Computed values

* Sr2SnZrO6 (P4/mmm, #123): PBE volume per atom 14.2 Å^3/atom
* ordered ZnS0.5Se0.5 (F-43m, #216): Stillinger-Weber (force field) volume per atom 21.4 Å^3/atom
* rutile SnO2 (P42/mnm, #136): r2SCAN volume per atom 12.1 Å^3/atom [experimental value: volume = 11.91 Å³/atom (diffraction)]
* Al2NP (P3m1, #156), -3% biaxial strain in the (0001) plane: r2SCAN volume per atom 14.3 Å^3/atom
* ordered PdSe0.5Te0.5 (P-6m2, #187), -2% biaxial strain in the (0001) plane: PBE volume per atom 20.1 Å^3/atom
* KFe2Hg9 (P6/mmm): PBE volume per atom 25.7 Å^3/atom
* ordered GaSe0.625S0.375 (P3m1, #156): PBE+D3(BJ) volume per atom 23.2 Å^3/atom
* Au2Al5 (I4/mmm, #139), at 8 GPa: TPSS volume per atom 15.4 Å^3/atom
* YSc2N3 (P-3m1, #164), +0.8% uniaxial strain along [1-100]: PBEsol volume per atom 12.3 Å^3/atom
* Na2Sb2TeSe3 (Pm), -2% biaxial strain in the (001) plane: PET-OMat-S (machine-learned potential) volume per atom 27.4 Å^3/atom
* Mg2ZnO3 (Immm, #71), +2% biaxial strain in the (010) plane: PET-MAD-S 1.6 (machine-learned potential) volume per atom 9.7 Å^3/atom
* ordered W0.5Mo0.5S2 (P-6m2, #187), -1.2% biaxial strain in the (0001) plane: vdW-DF volume per atom 19.4 Å^3/atom
* MnP2FeO6 (R3, #146), -1% biaxial strain in the (0001) plane: PBE volume per atom 15.4 Å^3/atom
* ordered Hf0.25Zr0.75O2 (Cmmm, #65): MACE-MPA-0 (machine-learned potential) volume per atom 11.3 Å^3/atom
* ordered KTa0.5Nb0.5Se3 (P4/mmm, #123): LDA volume per atom 25.2 Å^3/atom
* Mg3Zn4O7 (Cm, #8), Cm order with 52% unlike pairs: r2SCAN volume per atom 11.8 Å^3/atom
* GeSi2 (I-4m2), +1% biaxial strain in the (001) plane: GFN1-xTB (tight binding) volume per atom 23.0 Å^3/atom
* CdIn2SnSb4 (Cm), +0.75% biaxial strain in the (001) plane: PET-OMAD-S (machine-learned potential) volume per atom 34.7 Å^3/atom
* Co2PtPd (Pmmm, #47), +0.75% biaxial strain in the (001) plane: EAM (force field) volume per atom 13.1 Å^3/atom
* half-Heusler IrMnSb (F-43m), +1.2% uniaxial strain along [001]: PBEsol volume per atom 18.3 Å^3/atom
* Ga3Sb2As (P3m1, #156), -1.5% biaxial strain in the (0001) plane: PBEsol volume per atom 26.1 Å^3/atom
* Ba3Al2Si2 (Immm, #71), +1.5% biaxial strain in the (100) plane: PET-OMAD-S (machine-learned potential) volume per atom 31.0 Å^3/atom [experimental value: unstrained Ba3Al2Si2 (Immm): volume = 29.86 Å³/atom (diffraction)]
* TaVMoC2 (R3m, #160), +4.5% uniaxial strain along [1-100]: r2SCAN volume per atom 11.7 Å^3/atom
* Zn3S2Se (P3m1, #156), P3m1 order with 33% unlike pairs: r2SCAN volume per atom 20.6 Å^3/atom
* ordered Hf0.75Ti0.25O2 (P-4m2, #115): PET-MAD-S 1.6+D3(BJ) (machine-learned potential) volume per atom 10.7 Å^3/atom
* HfNiGe2 (Pmn21, #31), -2.4% uniaxial strain along [001]: PBEsol volume per atom 15.4 Å^3/atom
* HfNbO4 (P-4m2, #115): SevenNet-l3i5 (machine-learned potential) volume per atom 11.3 Å^3/atom
* AgCd (Pm-3m, #221): LDA volume per atom 17.5 Å^3/atom [experimental value: volume = 18.46 Å³/atom (diffraction)]
* α-Sn (Fd-3m): PBE volume per atom 36.8 Å^3/atom [experimental value: volume = 34.19 Å³/atom (diffraction)]
* HfTi4C2N3 (Imm2), +1% biaxial strain in the (001) plane: PET-OMat-S (machine-learned potential) volume per atom 10.5 Å^3/atom
* CuCo2BiO4 (C2/m, #12), at 15 GPa: PBEsol volume per atom 10.4 Å^3/atom
* LuRu3C (Pm-3m, #221): LDA volume per atom 13.3 Å^3/atom